DFT results

orthorhombic Ta2CoP in Amm2, No. 38 by r2SCAN → average volume per atom 14.2 Å3/atom
orthorhombic Ti6Nb5Au in Immm, No. 71 by r2SCAN → average volume per atom 17.2 Å3/atom
orthorhombic SmPS in Pnma, No. 62 by r2SCAN → average volume per atom 21.2 Å3/atom
tetragonal Ca2Au4InGa3 in P-4m2, No. 115 by r2SCAN → average volume per atom 21.1 Å3/atom
monoclinic Y2S3 in C2/m, No. 12 by r²SCAN+rVV10 → average volume per atom 25.5 Å3/atom; vs expt.: Y2S3 (P21/m): volume = 23.57 Å³/atom (293 K, diffraction)
monoclinic BaAu11In in C2/m, No. 12 by r2SCAN → average volume per atom 20.1 Å3/atom
Sr2LaWO6 in P-1 by r²SCAN+U → average volume per atom 15.0 Å3/atom
rhombohedral Sr3Pd8In in R3m, No. 160 by r2SCAN → average volume per atom 19.5 Å3/atom